Compound  Symmetry  System  Functional  Remark  Result  experiment
TiNi$_4$Au  F$\bar{4}$3m  -  HSE06 hybrid DFT  without LO-TO splitting  highest zone-center phonon 406 cm-1  -
Ti2InC  P63/mmc  -1.5% uniaxial strain along [0001]  DFT (PBEsol)  -  computed band gap 0.00 eV  unstrained Ti2InC (P63/mmc): band gap = 0 eV (a metal, no gap)
In$_4$Ga$_2$P$_3$As$_3$  P3m1  at 1 gigapascals  r2SCAN meta-GGA  -  lowest optical phonon at the zone centre (negative if imaginary) 32.22 cm⁻¹  -
ScPtCd  I4mm  -  HSE06 hybrid DFT  doubtful: it includes the strain energy of another functional's geometry  formation energy -0.92 eV/atom  -
NiTi  P21/m  -1% uniaxial strain along [100]  PET-OMAD-S (machine-learned potential)  -  energy relative to the unstrained cell 0.496 meV/atom; uniaxial stress, positive in tension -1.179 GPa  -
ZrIn2Ga  I4/mmm  -  HSE06 hybrid DFT  -  elastic constant C13 42.55 GPa; elastic constant C33 173.1 GPa; elastic constant C44 67.42 GPa; Poisson's ratio (Hill average) 0.216; longitudinal speed of sound in a polycrystal 4.787 km/s; transverse speed of sound in a polycrystal 2.882 km/s  -
Na$_2$ScO$_6$Cl  R$\bar{3}$  -  DFT (PBEsol)  -  formation energy -1.15 eV/atom  -
RaSrBr4  R-3m  -  DFT (PBEsol)  -  formation energy -2.31 eV/atom  -
Ta$_2$SiP  P4mm  -  HSE06 hybrid DFT  -  computed band gap 0.00 eV  -
Ca$_3$STe$_2$  P$\bar{3}$m1  -  r2SCAN meta-GGA  -  lattice constant a 4.340 Å; lattice constant c 10.71 Å; density 3.875 g/cm³; mean distance to the nearest neighbour 3.046 Å  -
Ca$_2$AuCu  P4/mmm  -  DFT-LDA  -  volume 20.9 Å³/atom  -
tellurantimony (Sb$_2$Te$_3$)  -  under uniaxial strain of +1.6% in the [1$\bar{1}$00] direction, other dimensions fixed  r2SCAN0+SOC  -  computed smallest direct gap 0.563 eV  -
HgBe$_3$Te$_4$  Amm2  -  LDA+SOC  -  lowest optical phonon at the zone centre (negative if imaginary) 29.34 cm⁻¹  -
BaCuSn3  I4mm  -  DFT (PBEsol)  -  density of states within about 0.4 eV of the Fermi level 0.303 states/eV per atom  -
Y2PdAg  Amm2  -  HSE06 hybrid DFT  -  computed band gap 0.00 eV  -
AgNCO  P2$_1$/m  -  r2SCAN+D3(BJ)  -  volume 14.1 Å³/atom  volume = 14.89 Å³/atom (diffraction)
Hg$_3$ZnTe$_4$  Pm  -3.6% strain applied along the [100] axis  HSE06 hybrid DFT  -  computed smallest direct gap 0.537 eV  -
SnHg$_2$Zn$_2$Te$_5$  R3m  -  r2SCAN+D3(BJ)  -  hole mass (harmonic mean over directions) 0.256 m_e  -
ZrS2  C2/m  -  r2SCAN+D3(BJ)  -  highest zone-centre vibration of the computed cell 353.9 cm⁻¹  -
Na3AuSe2  R-3c  -  r2SCAN meta-GGA  -  computed smallest direct gap 2.988 eV  -
Mg$_3$Cu$_6$AlGa$_2$  C2/m  -  r2SCAN meta-GGA  -  formation energy -0.11 eV/atom  -
LaAgCuGa$_3$  P$\bar{6}$m2  -  r2SCAN meta-GGA  -  formation energy -0.41 eV/atom  -
MgTiIrAl  F$\bar{4}$3m  biaxial ε$_∥$ = +1.6%, (001) plane  SCAN  -  computed band gap 1.03 eV  -
AgCuZn$_2$  P6$_3$/mmc  -  PET-MAD-S 1.6 (machine-learned potential)  -  shear modulus (Hill average) 14.54 GPa; Young's modulus (Hill average) 41.34 GPa; elastic constant C11 113.2 GPa; elastic constant C12 103.5 GPa; elastic constant C13 52.56 GPa; elastic constant C33 153.1 GPa  -